First-principles data

S1 Te1 Tl1 (P1, triclinic), (001) biaxial strain, ε = +1.5% by PBEsol → wavenumber of the lowest-lying optical phonon at the Brillouin zone centre (negative if imaginary) 34.03 1/cm
alpha-GaN, +2.4% [1-100] uniaxial strain, lateral dimensions fixed by GFN1-xTB (tight binding) → total energy per atom referenced to zero strain 3.959 meV per atom, longitudinal stress in uniaxial tension (+) or compression (−) 3.998 GPa
Cd3STe2 (Imm2) by HSE06 → calculated E_g 1.38 eV
Cd1 Se4 Zn3 (P-4m2, tetragonal), (110) biaxial strain, ε = +1.5% by Stillinger-Weber (force field) → average volume per atom 24.3 A^3/atom
perovskite GdScO3, +2% axial strain in the [100] direction by B1WC → highest spin moment of any atom 6.834 μB
zinc blende BeSe (F-43m, cubic), (111) biaxial strain, ε = +1.2% by GFN1-xTB (tight binding) → wavenumber of the lowest-lying optical phonon at the Brillouin zone centre (negative if imaginary) 534.4 1/cm
Co1 Pd1 Rh2 (I-4m2, tetragonal) by SevenNet-l3i5 (machine-learned potential) → ΔE_f 0.14 eV atom⁻¹
Cu4 S4 Zr1 (I-42m, tetragonal) by r2SCAN → ε_s 9.7
Pt2 Rh1 Zn3 Zr3 (P-62m, hexagonal) by HISS → electronic DOS in a window of about ±0.2 eV centered on the Fermi energy 0.467 states/eV per atom
Ag1 Na2 O2 Rb1 (Pnnm, orthorhombic) by PBE0+SOC → calculated E_g 3.83 eV
HfZrO4 (I-4m2) by LDA → calculated direct band gap 4.180 eV
Cu1 Mg2 Ni1 (Fm-3m, cubic) by LDA → ΔE_f -0.09 eV atom⁻¹
Al1 As6 B2 Ga1 In2 (P1, triclinic) by PET-OMat-S (machine-learned potential) → ΔE_f -0.07 eV atom⁻¹
Cu1 Ge2 Mn1 Y1 (I-4m2, tetragonal), +0.75% axial strain in the [110] direction by PBEsol+DMFT → largest persistent d-electron local moment in the paramagnet 3.121 μB, instantaneous d-shell moment (maximum over sites) 3.349 μB
As1 S2 Sb2 (C2/m, monoclinic) by r2SCAN+D3(BJ) → average volume per atom 24.4 A^3/atom [expt.: volume 24.04 Å³/atom (diffraction)]
Cd1 S3 Si1 (R-3, rhombohedral) by r2SCAN → highest Γ-point phonon frequency of the simulation cell 448.7 1/cm
Au3 Cd2 Si1 (R-3m, rhombohedral) by HSE06 → wavenumber of the lowest-lying optical phonon at the Brillouin zone centre (negative if imaginary) -47.68 1/cm
Cs1 K1 O6 Ta2 (Fm-3m, cubic) by HSE06 (remark: doubtful: the cell and its end members may not have kept one structure) → ΔH_mix relative to KTaO3 (Pm-3m) and CsTaO3 (Pm-3m) 13.91 meV per atom
O3 Sr1 Ti1 (R-3c, rhombohedral) by HSE06 → calculated direct band gap 3.366 eV [expt.: O3 Sr1 Ti1 (cubic perovskite, Pm-3m): smallest direct gap 3.75 eV (Γ-Γ)]
SrCaGe2Se4 (P2/m), -2.4% biaxial strain in the (001) plane by r2SCAN → largest Ca–ligand distance in the first coordination shell 2.968 angstrom, lattice strain perpendicular to the (001) planes 2.006 %
Y4RuCo (I422) by r2SCAN+rVV10 → electronic DOS in a window of about ±0.4 eV centered on the Fermi energy 0.966 states/eV per atom
double perovskite MgLa2GeO6 by ωB97X → calculated direct band gap 11.50 eV
BaAcO2Br (I4mm) by r2SCAN → average volume per atom 25.5 A^3/atom
Ga2 Sb1 Te4 (I4/m, tetragonal) by PBEsol → wavenumber of the lowest-lying optical phonon at the Brillouin zone centre (negative if imaginary) -86.89 1/cm
AlRh (Cmmm) by PBEsol+DMFT → largest persistent d-electron local moment in the paramagnet 0.057 μB, instantaneous d-shell moment (maximum over sites) 1.121 μB, m*/m_band 1.070
Ag2ZnGeTe4 (I-4), +1.2% shear strain between [100] and [001] by r2SCAN → calculated direct band gap 0.405 eV
BeZnTe2 (R3m) by PBEsol (remark: without LO-TO splitting) → top zone-centre optical mode 467 1/cm
As2 Ir2 Sr1 (I4/mmm, tetragonal) by r2SCAN (remark: without LO-TO splitting) → top zone-centre optical mode 267 1/cm
Hf2InAl (I-4m2) by rev-vdW-DF2 → ΔE_f -0.24 eV atom⁻¹
K2 Na1 Nb1 O4 (I-4, tetragonal) by WC (remark: doubtful: it includes the strain energy of another functional's geometry) → ΔE_f -2.21 eV atom⁻¹
As1 Bi3 Sn2 Zn2 (C2, monoclinic) by r2SCAN → electronic DOS in a window of about ±0.4 eV centered on the Fermi energy 0.076 states/eV per atom, highest Γ-point phonon frequency of the simulation cell 224.2 1/cm
NaRuF6 (P312) by DD-RSH-CAM → highest spin moment of any atom 2.127 μB